Computed values

Measurements on Pt (Fm-3m) find a band gap of 0 eV (a metal, no gap). platinum (Pt) was studied in SCAN, where its calculated energy gap equals 0.00 eV.
cubic VRh (Pm-3m, #221) was studied in hybrid DFT (HSE06) (remark: doubtful: the cell is unstable against strain in DFT), where its arithmetic mean of the Voigt and Reuss shear moduli equals 85.81 GPa, its Hill Young's modulus EH equals 222.9 GPa, its elastic tensor component C11 equals 296.9 GPa, its elastic tensor component C12 equals 128.1 GPa, its elastic tensor component C44 equals 86.79 GPa and its Hill-averaged Poisson ratio equals 0.298.
Cs2AgCl7 (I4/mmm) (+1.6% uniaxial strain along [001]) was studied in DFT (r2SCAN) (remark: without LO-TO splitting), where its maximum zone-center phonon frequency (no LO-TO splitting) equals 353 cm⁻¹.
trigonal Na2ThP2 (P-3m1, #164) was studied in DFT (PBEsol) (remark: without LO-TO splitting), where its maximum zone-center phonon frequency (no LO-TO splitting) equals 260 cm⁻¹.
trigonal Ti2MoRu9 (P-3m1, #164) was studied in mBEEF, where its volume equals 13.8 Å^3/atom.
rhombohedral Ga7P5Sb2 (R3m, #160) was studied in DFT (r2SCAN), where its enthalpy of formation equals -0.37 eV atom⁻¹.
Within MS-PBEl, ZrPdNiSi2 (I-4m2) is found to have an electronic DOS in a window of about ±0.2 eV centered on the Fermi energy of 0.573 states/eV per atom.
rhombohedral cesium triiodide (CsI3) (R-3m, #166) was studied in DFT (r2SCAN), where its lowest Γ-point phonon frequency excluding acoustic modes (imaginary reported as negative) equals 37.72 cm⁻¹, its direction-averaged optical dielectric constant equals 4.054, its direction-averaged n(0) equals 2.014 and its refractive index difference ne − no equals 0.773.
Experiment gives unstrained LiH (Fm-3m) a volume of 8.45 Å³/atom (diffraction). Within TPSSh, LiH (R3m) (-1.5% biaxial strain in the (0001) plane) is found to have a volume of 7.5 Å^3/atom.
rhombohedral TiPdS2 (R-3m, #166) was studied in DFT (PBEsol), where its lowest Γ-point phonon frequency excluding acoustic modes (imaginary reported as negative) equals 81.09 cm⁻¹.
Within DFT (r2SCAN), rhombohedral Ca2Pd3Si (R-3m, #166) (ε_biax = +2% in the (11-20) plane) is found to have an electronic DOS in a window of about ±0.2 eV centered on the Fermi energy of 0.288 states/eV per atom, a strain energy of 8.931 meV per atom and a mean in-plane stress (negative in compression) of 3.733 GPa.
Within TM, ZrPtS3Se (Cm) is found to have a calculated energy gap of 0.39 eV.